orthorhombic InS was studied in r2SCAN+D4, where its volume equals 24 Å³ per atom. When InS (Pnnm) is measured, the volume is 23.29 Å³/atom (diffraction).
trigonal Ti2CuAl3 (space group P3m1, no. 156) was studied in r2SCAN, where its density of states within about 0.2 eV of the Fermi level equals 0.598 states/eV per atom.
ferroelectric LiNbO3 (space group R3c) was studied in r2SCAN0, where its theoretical band gap equals 6.1 eV. When LiNbO3 (R3c) is measured, the band gap is 4.0 eV (approximate).
Within rVV10, NiGa2S4 (space group C2/m) (-4.5% uniaxial strain along [010]) is found to have a volume of 20 Å³ per atom.
Within r2SCAN+D3(BJ)-ATM, α-CuInSe2 (+0.8% strain applied along the [110] axis) (remark: doubtful: the gap is so narrow that the bands may be crossed or inverted) is found to have a theoretical smallest direct gap of 0.023 eV. Measurements on unstrained CuInSe2 (I-42d) find a band gap of 1.01 eV.
orthorhombic SrO2 (space group Immm, no. 71) (in the unit cell of CaO2) was studied in HISS, where its theoretical band gap equals 5.6 eV.
Within r2SCAN, orthorhombic InPO4 (space group Cmmm, no. 65) (strained +5.4% in shear between [010] and [100]) is found to have an energy relative to the unstrained cell of 4.272 meV/atom and a shear stress of 2.685 GPa.
Within PBEsol, Sn7Ge (space group Cm) (at 2 GPa) is found to have a density of states within about 0.2 eV of the Fermi level of 0.082 states/eV per atom.
Within HISS, rhombohedral Rb2K2BeAs2 (space group R-3m, no. 166) is found to have an elastic constant C44 of 2.44 GPa, a highest zone-centre vibration of the computed cell of 801.8 cm⁻¹, a Poisson's ratio (Hill average) of 0.340, a longitudinal speed of sound in a polycrystal of 3.030 km/s, a transverse speed of sound in a polycrystal of 1.494 km/s and an elastic Debye temperature of 150.2 K.
Within PET-OMAD-S (machine-learned potential), cubic RuIr7 (space group Fm-3m, no. 225) is found to have a longitudinal speed of sound in a polycrystal of 5.836 km/s, a transverse speed of sound in a polycrystal of 3.494 km/s and an elastic Debye temperature of 478.2 K.
orthorhombic InGaGe2O7 (space group Imma, no. 74) was studied in LDA, where its hole mass (harmonic mean over directions) equals 1.606 m_e.
cubic ZrCu2Ga (space group Fm-3m, no. 225) was studied in r2SCAN, where its density of states within about 0.2 eV of the Fermi level equals 0.278 states/eV per atom and its mean Fermi velocity equals 7.955 10⁵ m/s.